First-principles data

When BaRuNi3O8 (space group R-3m) is calculated with SOGGA11 (remark: doubtful: it includes the strain energy of another functional's geometry), the formation enthalpy is -0.90 eV atom⁻¹. We ran r²SCAN on Ti2PtAl3 (space group Cmmm) (under +3% shear between [100] and [010]) and found that its nearest-neighbor distance averaged over all atoms is 2.704 angstrom, its shortest bond length from Pt to its first coordination sphere is 2.686 angstrom and its d_max from Pt to its first coordination shell is 2.830 angstrom. When BaSbAs2 (space group C2/m) (under +4.5% shear between [010] and [100]) is calculated with r²SCAN, the DOS within ~0.2 eV of E_F is 0.051 states/eV per atom, the energy difference ΔE with respect to the unstrained lattice is 5.055 meV/atom and the τ_shear is 1.185 GPa. We ran CAM-B3LYP on Fr2TeCl6 (space group Fm-3m) (+0.8% biaxial strain in the (110) plane) and found that its calculated VBM–CBM gap is 6.20 eV. When Rh21NiPt2 (space group Immm) is calculated with GGA-PBEsol, the magnetization M is 0.04 μB per atom. We ran HSE on VSi2 (space group I4/mmm) (on the lattice of VGe2) and found that its B_0 is 99 GPa. In experiments on unstrained VSi2 (P6222), the bulk modulus is 167.2 GPa (single crystal, Hill average of measured single-crystal elastic constants). When Mn4Al (space group I4/m) is calculated with r2SCAN-L, the DOS within ~0.2 eV of E_F is 1.284 states/eV per atom. We ran GGA-PBEsol on CaCdTi4O8 (space group Amm2) and found that its formation enthalpy is -2.75 eV atom⁻¹. When Ba2Zn7Cd (space group P-4m2) (under uniaxial strain of +2% in the [110] direction, other dimensions fixed) is calculated with GGA-PBEsol, the DOS within ~0.2 eV of E_F is 0.722 states/eV per atom, the energy difference ΔE with respect to the unstrained lattice is 1.511 meV/atom and the applied uniaxial stress (σ > 0 for tension) is 1.034 GPa. We ran PET-MAD-S 1.6 (machine-learned potential) on La4BiTe3 (space group Cmmm) and found that its B_0 is 53 GPa. When Ca2V3O8 (space group C2/m) (+1.5% (001) biaxial strain) is calculated with LDA, the calculated VBM–CBM gap is 0.00 eV. When Cs2BaCd2S4 (space group C2/m) is calculated with r²SCAN, the atomic volume is 32.5 Å³ per atom. When Y3Ni2MnAl3 (space group P-62m) is calculated with SevenNet-0 (machine-learned potential), the stiffness matrix element C44 is 36.03 GPa, the ν (Hill average) is 0.370, the polycrystalline P-wave velocity is 4.516 km s⁻¹, the speed of sound (shear waves, polycrystal) is 2.051 km s⁻¹ and the Θ_D (elastic) is 260.9 K. We ran HSEsol on Al5SiS4 (space group I4/m) and found that its DOS within ~0.2 eV of E_F is 0.210 states/eV per atom. When LiLuO2 (space group I41/amd) (-0.75% biaxial strain in the (110) plane) is calculated with GGA-PBEsol, the calculated VBM–CBM gap is 3.97 eV. When InScN2 (space group P-3m1) is calculated with rev-vdW-DF2, the B_0 is 148 GPa. We ran rev-vdW-DF2 on HfS2 (space group R-3m) and found that its formation enthalpy is -1.73 eV atom⁻¹. When Mn2Fe5Al (space group I4/mmm) is calculated with MACE-MPA-0 (machine-learned potential), the B_0 is 141 GPa. We ran HSE06+D3(BJ) on ZrTe2 (space group R-3m) (remark: doubtful: it includes the strain energy of another functional's geometry) and found that its formation enthalpy is -0.99 eV atom⁻¹. Measurements on ZrTe2 (P-3m1) find a formation enthalpy of -294.1 kJ/mol (powder, 298.15 K, fluorine combustion calorimetry). When Sc3Ni2Hg (space group P4/mmm) is calculated with PET-OMat-S (machine-learned potential), the atomic volume is 17.9 Å³ per atom. We ran EAM (force field) on Fe2Pd5 (space group C2/c) (under uniaxial strain of -2.4% in the [010] direction, other dimensions fixed) and found that its energy difference ΔE with respect to the unstrained lattice is 7.399 meV/atom and its applied uniaxial stress (σ > 0 for tension) is -7.247 GPa. When MgCu2SiSSe3 (space group Cm) (+1.6% biaxial strain parallel to (001), zero out-of-plane strain) is calculated with GGA-PBEsol, the harmonic mean of the directional hole effective masses is 0.379 m0, the energy difference ΔE with respect to the unstrained lattice is 5.098 meV/atom and the average in-plane stress (σ_xx + σ_yy)/2 (tensile > 0) is 2.384 GPa. We ran SCAN on CrNi (space group P4/mmm) (fixed CrPt cell) and found that its DOS within ~0.4 eV of E_F is 1.160 states/eV per atom, its spin polarisation near the Fermi level is -8.76 % and its maximum site-projected spin moment is 2.920 μ_B. When kawazulite (Bi2Te2Se) (+4.5% [11-20] uniaxial strain) is calculated with r2SCAN+D3(BJ), the energy difference ΔE with respect to the unstrained lattice is 11.11 meV/atom and the applied uniaxial stress (σ > 0 for tension) is 2.373 GPa. We ran r²SCAN on Sr2Mn4Si3Ge (space group Amm2) (under 6 GPa pressure) (remark: doubtful: the cells may be in different spin or electronic states, so their differences needn't come from the stated change) and found that its magnetization M is 0.93 μB per atom. We ran evGW0@r2SCAN on HfGeO4 (space group I-4m2) and found that its calculated VBM–CBM gap is 5.55 eV. When Mn4Ni5 (space group I4/mmm) is calculated with MEAM (force field) (remark: not the ground state), the stiffness matrix element C44 is 78.32 GPa, the ν (Hill average) is 0.336, the polycrystalline P-wave velocity is 5.460 km s⁻¹, the speed of sound (shear waves, polycrystal) is 2.716 km s⁻¹ and the Θ_D (elastic) is 400.8 K. When Ni3PtCu4 (space group P2/m) is calculated with MACE-MPA-0 (machine-learned potential), the atomic volume is 12.1 Å³ per atom. We ran LDA on Ta4RhSn (space group I422) and found that its calculated VBM–CBM gap is 0.00 eV. We ran SevenNet-0 (machine-learned potential) on LaPd2Ga (space group P6_3/mmc) and found that its atomic volume is 20.8 Å³ per atom. When C12H12N2Te2 (space group P-1) (under 1.5 GPa pressure) is calculated with B3PW91, the calculated min. direct gap is 2.514 eV. We ran rev-vdW-DF2 on Hf4MoIr3 (space group I4/mmm) and found that its formation enthalpy is -0.84 eV atom⁻¹.